DFT results

Crystal; Space group; System; Method; Remark; Result; observed
rock-salt SnTe; Fm-3m; -2% biaxial strain in the (110) plane; PET-MAD-S 1.6 (machine-learned potential); without LO-TO splitting; highest phonon wavenumber at q = 0 (without LO–TO splitting) 44 cm-1; unstrained SnTe (rock salt, Fm-3m): zone-centre TO phonon 3.2 meV (4 K)
CuMnS₂; R-3m, no. 166; -; SevenNet-0 (machine-learned potential); not the ground state; min. optical phonon freq. at Γ (imag. as negative) 30.95 cm-1; -
SC16 gallium arsenide; -; -; Tersoff (force field); -; V/N 20.9 Å³/atom; GaAs (F-43m): volume 22.59 Å³/atom (diffraction)
Ga₄PAs₂Sb; Pmm2, no. 25; -; GFN1-xTB (tight binding); -; V/N 24.7 Å³/atom; -
InGa2Al3P6; Cm; -; HSE06@PBE; -; calculated band gap 2.19 eV; -
In2Ga2SSe3; P3m1; -; PBE+D3(BJ); -; "unit cell dimension a 3.856 Å; c 16.27 Å; density ρ 5.056 g/cm³; average nearest-neighbor distance 2.539 Å"; -
gold (Au); Fm-3m, no. 225; -; r2SCAN; -; "elastic constant C44 27.12 GPa; Voigt-Reuss-Hill Poisson ratio ν_VRH 0.441; longitudinal acoustic velocity (polycrystalline average) 3.125 km/s; transverse sound velocity vt of the polycrystalline aggregate 1.014 km/s; Debye temperature ΘD from the average sound velocity 132.2 K"; C44 40 GPa (single crystal), Poisson's ratio 0.42, longitudinal speed of sound 3.24 km/s (polycrystal, 295 K), transverse speed of sound 1200 m/s (293 K, hard drawn), Debye temperature 175 K (resistivity, electrical conductivity)
cubic perovskite CsCdF3; Pm-3m; -0.8% biaxial strain in the (001) plane; PBEsol; -; me* 0.40 mₑ; -
LaB₂; P6/mmm, no. 191; -; PET-MAD-S 1.6 (machine-learned potential); -; min. optical phonon freq. at Γ (imag. as negative) 242.6 cm-1; -
InGaAl₃P₅; Imm2, no. 44; +2.4% (010) biaxial strain; PBEsol; -; V/N 22.0 Å³/atom; -
α-germanium nitride; -; -1% axial strain in the [0001] direction; HSE06@PBE; -; calculated band gap 3.38 eV; -
platinum (Pt); Fm-3m, no. 225; -; LAK; -; "density of states at the Fermi energy 2.057 states/eV per atom; avg. Fermi velocity vF 3.857 10⁵ m/s"; -